DFT results

- CGaOSc (#166): SevenNet-l3i5+D3(BJ) (machine-learned potential) formation energy -1.45 eV/atom
- As₂Ga₅P₃ (#119): PET-OMAD-S (machine-learned potential) volume 21.1 Å³/atom
- wurtzite CdTe (#186), uniaxial [0001] strain of +1%: DFT-HSE06 volume 35.5 Å³/atom; vs measured: unstrained CdTe (F-43m): volume = 34.01 Å³/atom (diffraction)
- GaHf₂N (#194), uniaxial [11̄00] strain of +0.5%: DFT (LDA) density of states within about 0.2 eV of the Fermi level 0.303 states/eV per atom
- AuBr₄Tl (#12), (010) biaxial strain, ε = -1.5%: rVV10 volume 32.3 Å³/atom
- Cl₃H₄NSn (#146), P = 1.5 GPa: HSE06+D3 (remark: without LO-TO splitting) highest zone-center phonon frequency 3457 cm-1
- Ag₂I₅Rb₃ (#71): DFT-r2SCAN volume 39.9 Å³/atom
- InO₆Sc₃ (#164): DFT-PBEsol formation energy -3.04 eV/atom